According to DFT-r2SCAN, the 193Ir Mössbauer spectrum of LaMgIr (Pnma) has an Ir Mössbauer ΔEQ of -3.44 mm/s, an EFG Vzz (Ir) of -22.0 ×10²¹ V/m² and an EFG asymmetry (Ir) of 0.28.
According to r²SCAN + SOC, Co2Sc5Sb (I4/mcm, No. 140) has a magnetocrystalline anisotropy constant of 0.11 MJ/m³ and a MAE of 0.057 meV per magnetic atom.
According to r²SCAN + SOC, MoBe2RbF8 (R-3, No. 148) has an orbital moment per Mo atom (M ∥ c) of -0.069 μ_B and an orbital moment per Mo atom (M ∥ a) of -0.074 μ_B.
According to r²SCAN with independent particles and G0W0's gap, at long wavelengths, α-CuN3 (at the r2SCAN geometry) has a RI of 2.28.
At the HSE06 + SOC level, open-framework Si (Si24) (Cmcm, No. 63) shows an intrinsic Seebeck coefficient along the c axis at 900 K of 2 uV/K.
At the DFT-r2SCAN level, Ag2IrLa5 (Pbam, No. 55) shows an EFG Vzz (Ir) of 47.5 ×10²¹ V/m², an EFG asymmetry (Ir) of 0.01, an absolute value of the nuclear quadrupole coupling constant of iridium of 938 MHz and a frequency of the uppermost Ir NQR line of 469 MHz.
According to r²SCAN+rVV10, Reuss's bound, as under hydrostatic pressure, alpha-GeTe (R3m, No. 160) has a bulk modulus B0 of 34 GPa. Experiment gives GeTe (R3m) a bulk modulus of 36.7 GPa (resonant ultrasound spectroscopy at room temperature).
At the r²SCAN with HSE06 band edges level, W on Nb's site in Sr2AlNbO6 (Fm-3m) (in the growth that favours it most) (remark: further charges may be stable) shows a defect formation enthalpy with the Fermi energy at midgap of -1.04 eV.